With GGA-PBEsol, we obtain for SrGaSnH [P3m1] ((0001) biaxial strain, ε = +1.6%) a shear modulus (VRH average) of 32.02 GPa, a Young's modulus (Voigt–Reuss–Hill average) of 75.57 GPa, an elastic stiffness constant C11 of 105.0 GPa, an elastic stiffness constant C12 of 23.14 GPa and an elastic stiffness constant C13 of 17.79 GPa.
With GGA-PBEsol, we obtain for Cs3RbBr4 [Pm-3m] a shear modulus (VRH average) of 5.89 GPa, a Young's modulus (Voigt–Reuss–Hill average) of 15.33 GPa, a highest Γ-point phonon frequency of the simulation cell of 82.18 1/cm, an alloy formation enthalpy from the Fm-3m parent compounds RbBr and CsBr of 6.384 meV atom⁻¹, a VRH Poisson's ratio of 0.300 and a polycrystalline longitudinal elastic wave velocity vl of 2.363 km s⁻¹.
Calculations on zinc(II) selenide [P63/mmc] with GGA-PBEsol yield a shear modulus (VRH average) of 11.71 GPa, a Young's modulus (Voigt–Reuss–Hill average) of 33.54 GPa, a ΔE relative to the ZB phase of 272.1 meV atom⁻¹ and a VRH Poisson's ratio of 0.432. Measurements on ZnSe (F-43m) find a shear modulus of 29.1 GPa, a Young's modulus of 69 GPa and a Poisson's ratio of 0.28 (polycrystal, CVD).
Calculations on B1 calcium monoselenide (ε_[001] = +1%, uniaxial) with GGA-PBEsol yield a shear modulus (VRH average) of 34.47 GPa, a Young's modulus (Voigt–Reuss–Hill average) of 84.35 GPa, an E_strained − E_unstrained of 0.733 meV atom⁻¹, a stress along the uniaxial loading direction (positive for tension) of 1.092 GPa and a VRH Poisson's ratio of 0.224.
Calculations on wurtzite magnesium selenide [P63mc] with GGA-PBEsol yield a shear modulus (VRH average) of 14.47 GPa, a Young's modulus (Voigt–Reuss–Hill average) of 39.42 GPa, an elastic stiffness constant C11 of 68.88 GPa, an elastic stiffness constant C12 of 40.81 GPa and an elastic stiffness constant C13 of 35.48 GPa.
Calculations on strontium boride [Pm-3m] with PET-OMAD-S (machine-learned potential) yield a shear modulus (VRH average) of 116.2 GPa, a Young's modulus (Voigt–Reuss–Hill average) of 269.5 GPa, an elastic stiffness constant C11 of 388.1 GPa, an elastic stiffness constant C12 of 3.88 GPa, an elastic stiffness constant C44 of 82.00 GPa and a VRH Poisson's ratio of 0.160.
Calculations on PbBe2P2 [P-3m1] with PET-MAD-S 1.6 (machine-learned potential) yield a shear modulus (VRH average) of 38.17 GPa, a Young's modulus (Voigt–Reuss–Hill average) of 97.29 GPa, an elastic stiffness constant C11 of 142.5 GPa, an elastic stiffness constant C12 of 37.48 GPa, an elastic stiffness constant C13 of 38.20 GPa and an elastic stiffness constant C33 of 134.6 GPa.
Calculations on half-Heusler LiCdN [F-43m] with DFT-LDA yield a shear modulus (VRH average) of 32.32 GPa, a Young's modulus (Voigt–Reuss–Hill average) of 88.24 GPa, an elastic stiffness constant C11 of 215.5 GPa, an elastic stiffness constant C12 of 55.61 GPa, an elastic stiffness constant C44 of 15.75 GPa and a VRH Poisson's ratio of 0.365.
With PET-OMAD-S (machine-learned potential), we obtain for IrCuAl2 [P4/mmm] a shear modulus (VRH average) of 71.98 GPa, a Young's modulus (Voigt–Reuss–Hill average) of 189.1 GPa, an elastic stiffness constant C11 of 246.7 GPa, an elastic stiffness constant C12 of 122.3 GPa, an elastic stiffness constant C13 of 148.9 GPa and an elastic stiffness constant C33 of 193.7 GPa.
Calculations on sodium yttrium sulfide [R-3m] with DFT-LDA yield a shear modulus (VRH average) of 34.67 GPa, a Young's modulus (Voigt–Reuss–Hill average) of 85.52 GPa, an elastic stiffness constant C11 of 119.9 GPa, an elastic stiffness constant C12 of 31.60 GPa and an elastic stiffness constant C13 of 29.22 GPa.
With MEAM (force field), we obtain for hcp magnesium metal [P63/mmc] a shear modulus (VRH average) of 18.91 GPa, a Young's modulus (Voigt–Reuss–Hill average) of 48.46 GPa, an elastic stiffness constant C11 of 63.09 GPa, an elastic stiffness constant C12 of 26.05 GPa, an elastic stiffness constant C13 of 21.24 GPa and an elastic stiffness constant C33 of 69.73 GPa. Measurements on Mg (P63/mmc) find a shear modulus of 17.7 GPa (hexagonal), a Young's modulus of 44 GPa (hcp, 293 K), a C11 of 59.3 GPa (single crystal), a C12 of 26.2 GPa (hexagonal, single crystal, 293 K, ultrasonic), a C13 of 20.8 GPa (hcp, single crystal, 298 K) and a C33 of 59.4 GPa (hexagonal, single crystal).
Calculations on NaLi3I4 [Pm-3m] with rSCAN yield a shear modulus (VRH average) of 12.38 GPa, a Young's modulus (Voigt–Reuss–Hill average) of 30.62 GPa, a highest Γ-point phonon frequency of the simulation cell of 171.3 1/cm, an alloy formation enthalpy from the Fm-3m parent compounds NaI and LiI of 15.64 meV atom⁻¹, a VRH Poisson's ratio of 0.237 and a polycrystalline longitudinal elastic wave velocity vl of 3.028 km s⁻¹.